With r2SCAN, we obtain for MoPt9Al2 in No. 123 a max. atomic-sphere spin moment m_s of 0.77 Bohr magnetons.
Calculations on BaCoSb2 in No. 63 with r2SCAN+rVV10 yield a max. atomic-sphere spin moment m_s of 1.21 Bohr magnetons.
Calculations on ZnCoGeO4 in P4122 with r2SCAN+U yield a max. atomic-sphere spin moment m_s of 2.59 Bohr magnetons and an energy of the lowest competing magnetic order relative to the lowest altermagnetic order of -2.8 meV per magnetic atom.
Calculations on FrRuF6 in R-3m with r2SCAN yield a max. atomic-sphere spin moment m_s of 1.63 Bohr magnetons.
Calculations on Ag3CrBr2F6 in P-1 with r2SCAN+U yield a max. atomic-sphere spin moment m_s of 1.76 Bohr magnetons.
Calculations on ScFe2GeC in No. 63 with r2SCAN yield a max. atomic-sphere spin moment m_s of 1.79 Bohr magnetons and an energy of the lowest competing magnetic order relative to the lowest altermagnetic order of -155 meV per magnetic atom.
Calculations on Pb2YUS6 in No. 146 with r2SCAN+rVV10 yield a max. atomic-sphere spin moment m_s of 1.19 Bohr magnetons.
With r2SCAN+U, we obtain for Sr3CoRuO6 in No. 15 a max. atomic-sphere spin moment m_s of 2.60 Bohr magnetons and an energy of the lowest competing magnetic order relative to the lowest altermagnetic order of -11 meV per magnetic atom.
Calculations on CsCrSnSe4 in No. 6 with r2SCAN+rVV10 yield a max. atomic-sphere spin moment m_s of 2.91 Bohr magnetons.
Calculations on RaCr2(P2O7)2 in No. 2 with r2SCAN+U yield a max. atomic-sphere spin moment m_s of 2.42 Bohr magnetons.
With r2SCAN, we obtain for copper(II) orthophosphate (Cu3(PO4)2) in No. 2 a max. atomic-sphere spin moment m_s of 0.70 Bohr magnetons. When Cu3(PO4)2 (P-1) is measured, the ordered moment is 0.68 μB (for Cu).
With r2SCAN+rVV10, we obtain for KCrSnSe4 in Pm a max. atomic-sphere spin moment m_s of 2.90 Bohr magnetons.
Calculations on PdVTe6 in No. 2 with r2SCAN+rVV10 yield a max. atomic-sphere spin moment m_s of 1.79 Bohr magnetons.
Calculations on Ti4MnRh in No. 123 with r2SCAN yield a max. atomic-sphere spin moment m_s of 1.89 Bohr magnetons.
Calculations on Tl3Bi3PaS8 in No. 166 with r2SCAN+rVV10 yield a max. atomic-sphere spin moment m_s of 0.85 Bohr magnetons.
Calculations on CrMnRu2 in No. 38 with r2SCAN yield a max. atomic-sphere spin moment m_s of 3.15 Bohr magnetons.
Calculations on Na2PbUS4 in No. 10 with r2SCAN yield a max. atomic-sphere spin moment m_s of 1.92 Bohr magnetons.
With r2SCAN, we obtain for V2CoRh5 in No. 55 a max. atomic-sphere spin moment m_s of 1.63 Bohr magnetons and an energy of the lowest competing magnetic order relative to the lowest altermagnetic order of -24 meV per magnetic atom.
Calculations on FeZrF6 in No. 2 with r2SCAN+U yield a max. atomic-sphere spin moment m_s of 3.48 Bohr magnetons.
Calculations on VNiZn in No. 59 with r2SCAN yield a max. atomic-sphere spin moment m_s of 0.49 Bohr magnetons.
With r2SCAN, we obtain for FeRh3Ir4 in No. 12 a max. atomic-sphere spin moment m_s of 3.29 Bohr magnetons.
Calculations on WNi4Pt5 in No. 123 with r2SCAN yield a max. atomic-sphere spin moment m_s of 0.98 Bohr magnetons.
With r2SCAN+rVV10, we obtain for C7H11MnN5O7 in P-1 a max. atomic-sphere spin moment m_s of 4.18 Bohr magnetons.
With r2SCAN, we obtain for Ce2RhIn8 in No. 123 a max. atomic-sphere spin moment m_s of 0.96 Bohr magnetons. Experiment gives it an ordered moment of 0.55 μB (alternating CeRhIn5 and CeIn3 layers, for Ce, neutron scattering).
Calculations on NiInTeO6 in No. 102 with r2SCAN+U yield a max. atomic-sphere spin moment m_s of 1.21 Bohr magnetons and an energy of the lowest competing magnetic order relative to the lowest altermagnetic order of -14 meV per magnetic atom.
With r2SCAN+U, we obtain for BaSrInWO6 in C2/c a max. atomic-sphere spin moment m_s of 0.42 Bohr magnetons, an average spin splitting within 1 eV below the valence band maximum of 0.006 eV and an avg. spin splitting (CBM to CBM + 1 eV) of 0.013 eV.
With r2SCAN+U+rVV10, we obtain for TlMnBr4 in No. 2 a max. atomic-sphere spin moment m_s of 4.01 Bohr magnetons.
With r2SCAN+U+rVV10, we obtain for HgInVCl6 in C2 a max. atomic-sphere spin moment m_s of 1.76 Bohr magnetons.
Calculations on Sr2Bi2Ti2OF2 in I4/mmm with r2SCAN yield a max. atomic-sphere spin moment m_s of 0.56 Bohr magnetons and an energy of the lowest competing magnetic order relative to the lowest altermagnetic order of -30 meV per magnetic atom.
With r2SCAN+U, we obtain for ZnNiTiO4 in No. 91 a max. atomic-sphere spin moment m_s of 1.68 Bohr magnetons and an energy of the lowest competing magnetic order relative to the lowest altermagnetic order of -5.4 meV per magnetic atom.
With r2SCAN, we obtain for Zr2MnGa2 in No. 127 a max. atomic-sphere spin moment m_s of 3.85 Bohr magnetons and an energy of the lowest competing magnetic order relative to the lowest altermagnetic order of -44 meV per magnetic atom.
Calculations on BaCr2Se4 in No. 59 with r2SCAN+rVV10 yield a max. atomic-sphere spin moment m_s of 2.93 Bohr magnetons, an average spin splitting within 1 eV below the valence band maximum of 0.009 eV, an avg. spin splitting (CBM to CBM + 1 eV) of 0.006 eV and an energy of the lowest competing magnetic order relative to the lowest altermagnetic order of 0.1 meV per magnetic atom.